Simulation summary

Compound, Space group, System, measured, Method, Remark, Result
tetragonal Ta4NiBe, P4/mcc, -, -, r2SCAN meta-GGA, -, crystallographic density Dx 14.51 g/cm^3; formation energy with respect to competing phases 12 meV atom⁻¹; cohesion energy 6.92 eV per atom; DOS(EF) 0.75 per eV per atom
hexagonal MgGa2, P6_3/mmc, -, -, "r2SCAN, from the optical spectrum", -, free-carrier plasma frequency ωp 5.12 eV
Ti2NbW3O7, P4mm, -, -, r2SCAN meta-GGA, -, "signed spin polarisation of the current (majority +, minority −) 12 %; minimum plasma energy ħω_p over all directions 1.62 eV; maximum plasma frequency over all directions 4.28 eV; ρλ 14.1 10⁻¹⁶ Ω m²; ρλ along the best axis 10.3 10⁻¹⁶ Ω m²; ρλ along the worst axis 54.6 10⁻¹⁶ Ω m²"
monoclinic RaBe2Cl6, C2, -, -, DFT-LDA, -, absorption length at 30.4 nm (TDDFT) 191.3 nm; absorption length at 58.4 nm (TDDFT) 8.8 nm; R(30.4 nm) from TDDFT 0.40 %; R(58.4 nm) from TDDFT 15.1 %; α⁻¹(30.4 nm)/α⁻¹(58.4 nm) 21.7
hexagonal ScRuP, P-62m, "wavelength: 633, thickness: 10", -, "r2SCAN+rVV10, from the optical spectrum", -, free-carrier plasma frequency ωp 4.13 eV
monoclinic KTaMo2O9, Cm, -, -, "PBEsol, harmonic", -, "lowest zone-centre optic phonon wavenumber calculated with PBEsol (negative when imaginary) 48 cm⁻¹; ω_max(Γ) (PBEsol, no NAC) 945 cm⁻¹; PBEsol-calculated frequency of the lowest-lying cell-doubling phonon (negative for an unstable mode) -40 cm⁻¹; PBEsol minimum phonon frequency ω_min (negative if imaginary, otherwise set to 0) -40 cm⁻¹; highest phonon frequency calculated with PBEsol 985 cm⁻¹"
cubic Lu2IrPt, Fm-3m, -, -, "phonons alone in r2SCAN, at 300 K", -, r2SCAN electron mean free path at 300 K 18.3 nm
cubic Y3GeC, Pm-3m, -, -, r2SCAN meta-GGA, -, crystallographic density Dx 5.24 g/cm^3; formation energy with respect to competing phases 49 meV atom⁻¹; cohesion energy 5.43 eV per atom; DOS(EF) 0.43 per eV per atom
hexagonal Mo3Sb4Te2S6, P-6m2, -, -, DFT (PBEsol), -, average volume per atom 21.9 Å³ per atom
As2Te2S, R-3m, -, -, vdW-DF-cx, -, formation enthalpy -0.07 eV per atom
rhombohedral LiAuF2, R-3m, -, -, HSE06 hybrid DFT, -, calculated electronic band gap 2.17 eV
monoclinic Ti2N2IBr, P2_1/m, -, -, r2SCAN+D4, -, formation enthalpy -1.52 eV per atom
hexagonal NbSBr3, P6_3/m, -, -, "an independent-particle absorption spectrum (r2SCAN+D4, shifted to HSE06's gap)", "by direct transitions alone, 0.15 eV above the indirect gap", photon energy at which the absorption coefficient reaches 1 μm⁻¹ 1.93 eV
SrB2O4, C2/c, temperature: 300, -, Boltzmann equation in r2SCAN, -, average lattice thermal conductivity at 300 K from the Boltzmann transport equation with r2SCAN 4.84 W/(m K)
Sr4Al6WO16, I-4, -, -, r2SCAN meta-GGA, -, total magnetic moment per atom 0.00 μB/atom
K2CdSn, Cmcm, start: r²SCAN, -, GW (G₀W₀@r2SCAN), -, calculated electronic band gap 0.41 eV
rhombohedral SrZrN2, R-3m, -, -, r2SCAN meta-GGA, -, electron band mass 0.30 m0
trigonal LiBe2H3I2, P321, -, -, HSE06 hybrid DFT, -, calculated electronic band gap 4.68 eV
ScTiN, R-3m, -, -, r2SCAN meta-GGA, -, average volume per atom 14.0 Å³ per atom
LiPb2InS4, C2/m, -, -, r2SCAN+rVV10, -, total magnetic moment per atom 0.00 μB/atom
tetragonal TlBi, P4/mmm, -, -, r2SCAN+rVV10, -, calculated electronic band gap 0.00 eV
Ba2GeP, Pnma, -, -, r2SCAN+rVV10, -, total magnetic moment per atom 0.00 μB/atom
AlB2-type TiB2, P6/mmm, -, volume = 8.55 Å³/atom (diffraction), "r2SCAN, at 300 K with vibrations", -, V(300 K) from r2SCAN with phonon contributions 8.61 Å³ per atom
KTaS2, R-3m, "wavelength: 633, thickness: 10", -, r2SCAN meta-GGA, -, lowest plasma energy Ep over electric-field directions 1.09 eV; R at 633 nm 47 %; LSPR quality factor −ε′/ε″ (λ = 633 nm) 0.00; lightness in CIE L*a*b* colour space 59; colour coordinate a* 20; colour coordinate b* 16
NH4OF5, C2, -, -, HSE06 hybrid DFT, -, "calculated smallest direct band-gap energy Eg,dir 5.40 eV"
orthorhombic AlSiP, Imm2, -, -, HSE06 hybrid DFT, -, formation enthalpy -0.38 eV per atom
Cs2AuOH, P21/m, -, -, HSE06 hybrid DFT, -, calculated electronic band gap 3.10 eV
δ-YH2, -, -, -, r2SCAN meta-GGA, -, electron-phonon resistivity at 300 K 16.0 uOhm cm
Cd5Te4I2, Cm, -, -, r2SCAN meta-GGA, -, "electron density-of-states effective mass 0.17 m0; lightest principal electron mass 0.16 m0; largest principal value of the conduction-band effective mass tensor 0.20 m0; energy of the next band above the CBM at the same k-point, relative to the CBM 0.85 eV; hole DOS mass 2.44 m0; effective hole mass mh* along the direction of smallest mass 0.55 m0"
cubic YRu4P12, Im-3, -, -, r2SCAN meta-GGA, -, min ω_opt(Γ) 62 cm⁻¹; maximum phonon frequency ω_max at the Gamma point (no NAC) 425 cm⁻¹
NaCl-type CsF, -, -, electronic permittivity = 2.16, r2SCAN meta-GGA, -, high-frequency dielectric constant 2.27; min ω_opt(Γ) 124 cm⁻¹; ω_max(Γ) with LO–TO splitting 238 cm⁻¹
cubic KSbO3, Pm-3m, -, -, r2SCAN+rVV10, -, total magnetic moment per atom 0.00 μB/atom